DFT results

| Crystal | Space group | Case | experimental value | Method | Remark | Result |
|---|---|---|---|---|---|---|
| Ti5Al2CN2 | R3m, No. 160 | temperature: 300 | - | r²SCAN | without scattering by electrons; metallic, and in good metals electrons carry most of the heat; the lattice part leaves out scattering by electrons, so may be too high | lattice thermal conductivity in its best direction at 300 K by the Boltzmann equation in r2SCAN 38.69 W/(m K); mean lattice thermal conductivity with one isotope of each element at 300 K by the Boltzmann equation in r2SCAN 33.28 W/(m K); lattice thermal conductivity along a at 300 K by the Boltzmann equation in r2SCAN 38.69 W/(m K); lattice thermal conductivity along b at 300 K by the Boltzmann equation in r2SCAN 38.69 W/(m K); lattice thermal conductivity along c at 300 K by the Boltzmann equation in r2SCAN 15.05 W/(m K) |
| (111)-oriented inverse perovskite La3InO surface | - | - | - | r2SCAN+rVV10 | - | surface energy 1.2 J/m2 |
| (015)-oriented Mg6GaGe2 surface | Immm, No. 71 | - | - | r2SCAN+rVV10 | - | work function 3.8 eV |
| (110)-oriented Pr12Ni6Ge surface | Im-3, No. 204 | no spin | - | r²SCAN | - | surface energy 0.9 J/m2 |
| LaY3S6 | P21/m, No. 11 | - | - | G0W0 from r2SCAN | - | complexity factor of the holes by G0W0 1.4; hole mass by G0W0, in the lightest direction 0.34 mₑ; hole mass by G0W0, in the heaviest direction 1.76 mₑ; assured complexity factor of the holes by G0W0 1.4; assured density-of-states mass of the holes by G0W0 0.90 mₑ |
| CaCu4P2 | P42/mnm | - | - | r²SCAN | - | shear modulus 61 GPa; Young's modulus 156 GPa |
| Na2Au | I4/mcm, No. 140 | - | volume = 25.31 Å³/atom (diffraction) | r²SCAN | - | volume 25 Å³/atom |
| GaSiO3 | P-31m, No. 162 | - | - | r2SCAN+rVV10 | - | bulk modulus 162 GPa |